Computed values

Zn4Sn2SeS3Cl8 [P2/c, #13] (gap: HSE06, wavelength: 589, thickness: 500) was studied in r2SCAN with spin-orbit coupling, by independent particles and with the shift to HSE06's gap, at 589 nm, where its refractive index at 589 nm including spin-orbit coupling (for photon energies below the direct gap) equals 2.09 and its birefringence at 589 nm (if below the direct band gap, with SOC) equals 0.021.

Within r2SCAN+rVV10, MoTeSe [P-3m1] is found to have a ρ of 7.25 g/cm^3, a formation energy with respect to competing phases of 29 meV/atom and an atomization energy per atom of 4.24 eV atom⁻¹.

ZnV4O11 [C2/m, #12] was studied in r2SCAN, where its ρ equals 3.54 g/cm^3 and its atomization energy per atom equals 5.59 eV atom⁻¹.

Within r2SCAN+rVV10, Mg3(BO3)F3 [P6_3/m, #176] is found to have a cell volume per atom of 10.3 Å³/atom. In the lab, it shows a volume of 10.41 Å³/atom (diffraction).